La2AgSn2 (space group P4/mbm, #127) by DFT-r2SCAN => density of states within about 0.2 eV of the Fermi energy 0.585 states/eV per atom
Nb5Mo4 (space group I4/mmm, #139) by DFT-PBEsol => formation energy per atom -0.1 eV per atom
post-perovskite MgGeO3 (space group Cmcm), Y substituting for Mg, 1 in 6 by DFT-HSE06 => computed largest energy gap near the Fermi level 3.902 eV, computed gap between the highest occupied and lowest unoccupied levels 0.000 eV; vs measured: undoped MgGeO3 (Pbca): optical gap = 5.68 eV (polycrystal, 295 K, diffuse reflectance)
Au2Sn2Sb (space group Cmc21, #36), Pb_Sn (next to 3 Au and 1 Sb), 1 in 12 by OFR2 => density of states within about 0.4 eV of the Fermi energy 0.406 states/eV per atom
TaRhNiZn (space group I-4m2, #119), (100) surface, 7.7 Å film by HISS => electron work function 4.6 eV
TiCu3O4 (space group Cm, #8), (010) surface, 4.4 Å film by DFT-PBEsol => surface energy 0.8 J/m2
MnCo2Al (space group Fm-3m), Cd substituting for Al, 1 in 8 by PBEsol+DMFT => maximum dynamically screened moment of a d shell in the paramagnetic state 3.320 Bohr magnetons, largest unscreened (instantaneous) d-shell local moment 3.526 Bohr magnetons
Hf2ZrSn2S10 (space group Cm), sheet, 2 layers by GAM => IP 6.7 eV
Au4In3Sb3 (space group P3m1, #156) by MACE-MPA-0 (machine-learned potential) (remark: without LO-TO splitting) => highest phonon wavenumber at q = 0 (without LO–TO splitting) 122 cm-1
Cr3W4CN6 (space group P3m1), V substituting for W (site 3 of 4), 8.33% V by DFT-r2SCAN (remark: doubtful: the cell isn't fully relaxed) => density of states within about 0.4 eV of the Fermi energy 0.423 states/eV per atom, spin polarization P close to the Fermi level 19.27 %, total magnetic moment per cell 12.07 Bohr magnetons, maximum local spin moment 2.485 Bohr magnetons
Y5Rh2Pd (space group Fmmm, #69), neutral Y_Rh, 32-atom cell by DFT-HSE06 => density of states within about 0.4 eV of the Fermi energy 0.787 states/eV per atom
CrB-type tantalum monoboride, Cd_Ta, 1 in 14 by DFT-r2SCAN => a 3.306 Å, length of lattice vector b 8.736 Å, cell parameter along the c axis 3.150 Å, mean dopant–neighbour distance over the 7 closest atoms 2.533 Å, relative change in volume per atom 1.009 %
CaZnSiGeN4 (space group I-4, #82) by DFT-PBEsol => theoretical density 4.593 g/cm^3, average nearest-neighbor distance 1.888 Å, a 4.854 Å, cell parameter along the c axis 8.047 Å, average bond length from Si to its 4 closest atoms 1.766 Å, average bond length from Ge to its 4 closest atoms 1.853 Å
HfNi9Si2 (space group P4/mmm, #123), neutral V_Ni (site 2 of 4), 48-atom cell, from the pure elements by DFT-PBEsol => defect formation enthalpy ΔH_f 1.7 eV
CaMgCu (space group P4/nmm), Au substituting for Cu, 12.5% Au by DFT-r2SCAN => density of states within about 0.4 eV of the Fermi energy 0.536 states/eV per atom
ordered Sn0.125Si0.875C (space group Fmm2, #42), Ge_Si (site 1 of 3), 1 in 14 by DD-RSH-CAM => computed largest energy gap near the Fermi level 2.262 eV, computed gap between the highest occupied and lowest unoccupied levels 2.262 eV
BiScTe3 (space group R3m, #160), isolated sheet, 1 layer by rev-vdW-DF2 (remark: doubtful) => E_vac − E_CBM 4.7 eV
Rb2Te5 (space group C2/m, #12) by DFT-HSE06 => formation energy per atom -0.6 eV per atom
B27 titanium monosilicide by PET-OMAD-S (machine-learned potential) => formation energy per atom -0.9 eV per atom; vs measured: formation enthalpy = -159 kJ/mol
Ir2PtNiAl4 (space group P4mm, #99), neutral Ni_Ir (8-fold site), 32-atom cell, from the pure elements by DFT-r2SCAN => defect formation enthalpy ΔH_f 0.9 eV
RhPt5 (space group P4/mmm, #123), (110) surface, 7.8 Å film by DFT-r2SCAN => surface energy 2.1 J/m2
pentaniobium trisilicide (space group Fmmm, #69), Ta_Nb (11-fold site), 1 in 20 by DFT-HSE06 => density of states within about 0.4 eV of the Fermi energy 0.325 states/eV per atom
MgCd4S3Se2 (space group R3m) by PET-MAD-S 1.6 (machine-learned potential) => formation energy per atom -1.0 eV per atom
Zr2TiNi (space group P4mm, #99), (110) surface, 6.5 Å film by AM05 => density of states within about 0.2 eV of the Fermi energy 1.440 states/eV per atom
SrCuIn3 (space group I4mm, #107), (100) surface, 9.0 Å film by optPBE-vdW (remark: doubtful) => density of states within about 0.2 eV of the Fermi energy 0.546 states/eV per atom
Y2Pt3AlSi4 (space group P-4m2, #115) by DFT-r2SCAN => a 4.057 Å, cell parameter along the c axis 10.43 Å
GdIrIn (space group P31m, #157), Mn_Ir (next to 6 Gd and 3 In), 1 in 9 by HSE12s => density of states within about 0.4 eV of the Fermi energy 0.546 states/eV per atom, spin polarization P close to the Fermi level 7.03 %, total magnetic moment per cell 70.72 Bohr magnetons, maximum local spin moment 7.181 Bohr magnetons
hcp Ag (space group P63/mmc), Nb substituting for Ag, 2.78% Nb by DFT-HSE06 => density of states within about 0.4 eV of the Fermi energy 0.320 states/eV per atom
La2AuIn8 (space group P4/mmm, #123), Sr_La, 1 in 8 by DFT-PBEsol => a 4.771 Å, cell parameter along the c axis 12.24 Å, mean dopant–neighbour distance over the 13 closest atoms 3.368 Å, relative change in volume per atom 0.236 %
TiNiSi4 (space group C2/m, #12) by HISS => density of states within about 0.4 eV of the Fermi energy 0.214 states/eV per atom
Na4OBr2 (space group I4/mmm, #139) by DFT-PBEsol => direction-averaged optical dielectric constant 3.074, n_avg (long-wavelength limit, mean over directions) 1.753
NbSnS2Se2 (space group P-3m1), neutral Se vacancy, 24-atom cell, from the pure elements by MS1 (remark: doubtful: it includes the strain energy of another functional's geometry) => defect formation enthalpy ΔH_f 1.6 eV